Simulation summary

## tetragonal CaPd2Au4 [I4/mmm, #139]
WC results
density of states within about 0.4 eV of the Fermi level: 0.394 states/eV per atom

## monoclinic Sr2AuIn3 [Cm, #8]
DFT-HSE06 results
calculated band gap: 0.0 eV

## monoclinic Ca2Nb2O7 [C2/m, #12]
DFT-HSE06 results
energy of formation: -3.0 eV per atom
experiment: Ca2Nb2O7 (P21): formation enthalpy -3346 kJ/mol (298.15 K)

## MgSc2Zn [P4/mmm], (110) surface, 9.4 Å film
PET-OMAD-S (machine-learned potential) results
surface energy: 1.2 J/m²

## tetragonal In5GaP4As2 [P-4m2, #115], neutral arsenic vacancy, 24-atom supercell, referenced to the pure elements
PET-MAD-S 1.6 (machine-learned potential) results
defect formation energy: 2.3 eV

## Ta [Im-3m], (001) surface, 11.5 Å film
SCAN+rVV10 results
remark: doubtful: it includes the strain energy of another functional's geometry
surface energy: 2.9 J/m²
experiment: Ta (Im-3m): mean surface energy 2.5 J/m² (at the melting point)

## rhombohedral NaLi2WO3F3 [R3, #146]
DFT-r2SCAN results
hole mass (harmonic mean over directions): 3.951 m_e
energy of mixing from Na3WO3F3 and Li3WO3F3 in the R3 structure: -1.671 meV/atom

## orthorhombic Cu2CdSiS2Te2(110) surface [Fmm2, #42], t_film = 14.4 Å
PET-OMat-S (machine-learned potential) results
surface energy: 0.3 J/m²

## SrCu2Se2 [P-3m1], (10-11) surface, 9.5 Å film
HISS+SOC results
calculated smallest direct gap: 2.290 eV

## tetragonal Al2CO [I-42d, #122]
HSEsol results
mean electron mass: 0.36 electron masses

## trigonal Sr3VSi2O8 [P-3m1, #164]
DD-RSH-CAM results
calculated widest gap near the Fermi level: 5.449 eV
calculated gap between filled and empty levels: 5.449 eV
largest spin moment on one atom: 2.449 μB

## tetragonal Rh2NiGa3 [P4/mmm, #123]
TPSS results
density of states within about 0.4 eV of the Fermi level: 0.455 states/eV per atom

## orthorhombic BaHfSe3(110) surface [Cmcm, #63], t_film = 10.0 Å
HISS+SOC results
calculated band gap: 2.5 eV

## monoclinic Cd3Zn3S4Te2 [Cm, #8], neutral tellurium vacancy (next to 1 Cd and 3 Zn), periodic cell with 36 atoms
DFT-HSE06 results
mean outward shift of the defect site's first shell of neighbours: -0.125 Å
largest shift of a host atom: 0.879 Å

## In3Ga2Al3As8 [Cm], Cd substituting for Ga (site 1 of 2), 1 in 6
DFT-r2SCAN results
lattice constant a: 7.152 Å
lattice constant b: 4.130 Å
lattice constant c: 27.24 Å
mean distance from the doped site to its 4 nearest neighbours: 2.628 Å
change in volume per atom: 0.720 %

## rhombohedral NiAgCu2 [R-3m, #166]
PET-OMat-S (machine-learned potential) results
shear modulus (Hill average): 47.12 GPa
Young's modulus (Hill average): 126.8 GPa
elastic constant C11: 221.3 GPa
elastic constant C12: 108.0 GPa
elastic constant C13: 87.28 GPa
elastic constant C33: 220.4 GPa

## NaIrPb2O6 [R3], neutral H interstitial, 40-atom cell, from the pure elements
DFT-PBEsol results
defect formation energy: -0.8 eV

## monoclinic Mg3CdZn4O8 [C2, #5], nickel substituting for zinc (site 1 of 3), site fraction 1/8
DSH results
calculated widest gap near the Fermi level: 4.435 eV
calculated gap between filled and empty levels: 4.435 eV
net spin moment of the cell: 2 μB
largest spin moment on one atom: 1.832 μB

## orthorhombic Na2Pd3O4 [Immm, #71]
evGW@r2SCAN results
calculated widest gap near the Fermi level: 2.079 eV
calculated gap between filled and empty levels: 2.079 eV

## hexagonal Cu2Si(10-10) surface [P-62m, #189], t_film = 15.9 Å
PET-MAD-S 1.6 (machine-learned potential) results
surface energy: 1.2 J/m²

## monoclinic Pd2InO4 [C2/c, #15], gallium substituting for indium, site fraction 1/4
DFT-r2SCAN results
lattice constant a: 7.909 Å
lattice constant b: 10.09 Å
lattice constant c: 5.578 Å
mean distance from the doped site to its 8 nearest neighbours: 2.261 Å
change in volume per atom: -1.302 %

## Zr2PtSi2 [P4/mbm]
DFT-HSE06 results
calculated band gap: 0.0 eV

## monoclinic MgMn2Cl6 [C2/m, #12], neutral chlorine vacancy (next to 3 Mn), periodic cell with 36 atoms
DFT-r2SCAN results
remark: not the ground state
calculated widest gap near the Fermi level: 1.430 eV
calculated gap between filled and empty levels: 1.370 eV

## orthorhombic Ni2InSn [Pmm2, #25]
DFT-r2SCAN results
density of states within about 0.4 eV of the Fermi level: 0.481 states/eV per atom